Benchmark for TmPt (Pnma)

Formation energy
- expt.: -242 kJ/mol, or -1.254 eV/atom (formation enthalpy, powder, direct synthesis calorimetry)
- calculated, DFT-r2SCAN: -1.443 eV/atom